{"compound": "8H-CSi", "space_group": "P63mc", "method": "an independent-particle absorption spectrum (r2SCAN+rVV10, shifted to HSE06's gap)", "theoretical energy of the absorption threshold above the fundamental gap [eV]": 1.71, "Δn at 589 nm": 0.034, "n(589 nm)": 2.57, "measured": "CSi (8-layer polytype, P63mc): size of the birefringence 0.0377 (doped, at 584 nm, interference fringes in a prism); CSi (phase not stated): refractive index 2.64 (at 632 nm)"}
{"compound": "Al2CuTi", "space_group": "P4/mmm", "method": "DFT-r2SCAN", "electrical resistivity of a square nanowire 8 nm wide at 300 K (r2SCAN) [μΩ cm]": 16.9}
{"compound": "CdGaSbTe", "space_group": "R3m", "method": "r2SCAN+rVV10", "net magnetization [Bohr magnetons per atom]": 0.00}
{"compound": "N2SnZn", "space_group": "P3m1", "method": "DD-r2SCANH with spin-orbit coupling", "theoretical bandgap [eV]": 1.83}
{"compound": "fluorite-type Ga2Pt", "system": "temperature: 300, mass of: Pt, mass: 106.4", "method": "Boltzmann equation in r2SCAN, with Pt's mass set to 106.4", "remark": "without scattering by electrons; metallic, and in good metals electrons carry most of the heat; the lattice part leaves out scattering by electrons, so may be too high", "phonon thermal conductivity along the b axis at T = 300 K from r²SCAN Boltzmann transport calculations with the mass of one atomic species modified [W/m-K]": 4.91, "κph ∥ c (300 K, phonon BTE, DFT-r2SCAN, modified mass for one element) [W/m-K]": 4.91}
{"compound": "antifluorite GeMg2", "method": "HSE06 with spin-orbit coupling where it matters, at 300 K", "conduction-band DOS effective mass from HSE06 [m₀]": 0.56}
{"compound": "alpha-ILiO3", "method": "DFT-HSE06", "theoretical smallest direct band-gap energy Eg,dir [eV]": 5.33, "theoretical band gap with SOC [eV]": 5.19, "measured": "band gap 4.0 eV (298 K)"}
{"compound": "Sb3Te2", "space_group": "P-3m1", "method": "r2SCAN+rVV10", "formation energy from the elements [eV per atom]": -0.08}
{"compound": "PtGe2", "space_group": "Fm-3m", "system": "(111) surface", "method": "DFT-r2SCAN", "surface energy [J/m²]": 0.66}
{"compound": "BCuNi2", "space_group": "Cmcm", "method": "DFT-r2SCAN", "formation energy from the elements [eV per atom]": -0.13}
{"compound": "kesterite Ag2GeS4Zn", "method": "derived from AMSET without the carriers' screening of phonons (r2SCAN's bands fitted to HSE06's, with spin-orbit coupling), and from the phonons' Boltzmann equation (r2SCAN+rVV10)", "peak p-type ZT at 600 K with the lattice thermal conductivity scaled from 300 K": 1.03}
{"compound": "Fe8Si", "space_group": "I4/mmm", "system": "(100) surface", "method": "DFT-r2SCAN", "surface energy [J/m²]": 2.33}